Simulation summary

With HSE06, we obtain for gadolinium chromium oxide (GdCrO3) [Pnma] a sizes of the largest moments within atomic spheres (Gd) of 6.87 μB and a sizes of the largest moments within atomic spheres (Cr) of 2.41 μB. In experiments on it, the ordered moment is 2.36 μB (for Cr, 20 K, neutron powder diffraction).
Calculations on barium platinum lead hydride (BaPtPbH2) [P63/mmc] with HSE06 yield a sizes of the largest moments within atomic spheres (Pb) of 0.11 μB.
Calculations on Tl4Ni7(PO4)6 [Cm] with HSE06 yield a sizes of the largest moments within atomic spheres (Ni) of 1.74 μB.
With HSE06, we obtain for KAg2GeF8 [P-1] a sizes of the largest moments within atomic spheres (Ag) of 0.30 μB and a sizes of the largest moments within atomic spheres (F) of 0.17 μB.
With HSE06, we obtain for Rb2CrI4 [I4/mmm] a sizes of the largest moments within atomic spheres (Cr) of 3.81 μB.
Calculations on nickel titanium tungsten oxide (NiTiWO6) [P-31c] with HSE06 yield a sizes of the largest moments within atomic spheres (Ni) of 1.75 μB.
With HSE06, we obtain for MgFeGeO4 [Imma] a sizes of the largest moments within atomic spheres (Fe) of 3.48 μB.
Calculations on yttrium nitride (Y2N) [P-3m1] with HSE06 yield a sizes of the largest moments within atomic spheres (Y) of 0.15 μB.
Calculations on Rb3Fe(PO4)2 [C2/m] with HSE06 yield a sizes of the largest moments within atomic spheres (Fe) of 4.14 μB.
Calculations on zinc manganese gallium oxide (ZnMn2GaO6) [P1] with HSE06 yield a sizes of the largest moments within atomic spheres (Mn) of 3.32 μB.
With HSE06, we obtain for copper magnesium zinc fluoride (CuMgZnF6) [P42nm] a sizes of the largest moments within atomic spheres (Cu) of 0.85 μB.
With HSE06, we obtain for CoP4O11 [P21/c] a sizes of the largest moments within atomic spheres (Co) of 2.66 μB.